DFT results

SCAN gives BaRuO$_4$ [I4$_1$/amd, No. 141] a maximum spin magnetic moment on a single atom of 0.281 μB.
HSE06 gives Re3Fe [P63/mmc] (remark: doubtful) a maximum spin magnetic moment on a single atom of 3.050 μB.
PBEsol predicts that double perovskite WMnCa2O6 has a maximum spin magnetic moment on a single atom of 4.274 μB. Measurements on WMnCa2O6 (P21/c) find an ordered moment of 4.91 μB (for Mn, 1.9 K, neutron powder diffraction).
PBEsol gives Ni$_4$Mo$_3$WO$_{16}$ [C2, No. 5] a maximum spin magnetic moment on a single atom of 1.470 μB.
r2SCAN+SOC predicts that trirutile Ta$_2$VO$_6$ ((100) biaxial strain, ε = +2%) (remark: not the ground state) has a maximum spin magnetic moment on a single atom of 2.471 μB and a largest orbital moment magnitude on any atom of 0.040 μB.
HSE06 predicts that Sn$_3$VSe$_3$Te$_5$ [P3m1, No. 156] has a maximum spin magnetic moment on a single atom of 2.184 μB.
HSE06 predicts that Sr$_3$RuFe$_2$O$_9$ [P$\bar{3}$m1, No. 164] ((11$\bar{2}$0) biaxial strain, ε = -0.5%) has a maximum spin magnetic moment on a single atom of 3.947 μB.
mTASK gives AgMn$_2$GaSe$_4$ [I$\bar{4}$2m, No. 121] (in the unit cell of AgZn$_2$GaSe$_4$) a maximum spin magnetic moment on a single atom of 4.608 μB.
PBEsol predicts that KCdCrBr$_6$ [P312, No. 149] ((0001) biaxial strain, ε = +0.5%) has a maximum spin magnetic moment on a single atom of 2.878 μB, an energy difference ΔE with respect to the unstrained lattice of 0.174 meV per atom and a mean in-plane stress (negative in compression) of 0.185 GPa.
SOGGA11 gives ZnMn$_2$CrO$_6$ [R3, No. 146] ((0001) in-plane biaxial strain of +1.5%, no out-of-plane cell relaxation) a maximum spin magnetic moment on a single atom of 3.183 μB.
r2SCAN+D3(BJ) predicts that C$_{14}$H$_8$Fe$_2$N$_6$O$_4$S$_4$ [P$\bar{1}$, No. 2] (P = 6 GPa) has a maximum spin magnetic moment on a single atom of 1.872 μB.
HSE06 predicts that NaMnAsO$_4$ [I$\bar{4}$, No. 82] (magnetic configuration: parallel) has a maximum spin magnetic moment on a single atom of 4.503 μB.
HSE12s gives W$_3$VCrN$_5$ [R3m, No. 160] (P = 1.5 GPa) (remark: not the ground state) a maximum spin magnetic moment on a single atom of 2.611 μB.
TM predicts that MgIrF$_6$ [R$\bar{3}$, No. 148] has a maximum spin magnetic moment on a single atom of 0.720 μB.
r2SCAN+rVV10 gives HfZrVS$_6$ [P3m1, No. 156] a maximum spin magnetic moment on a single atom of 1.333 μB.
PBEsol gives Ba$_2$UMnS$_6$ [Fm$\bar{3}$m, No. 225] a maximum spin magnetic moment on a single atom of 3.640 μB.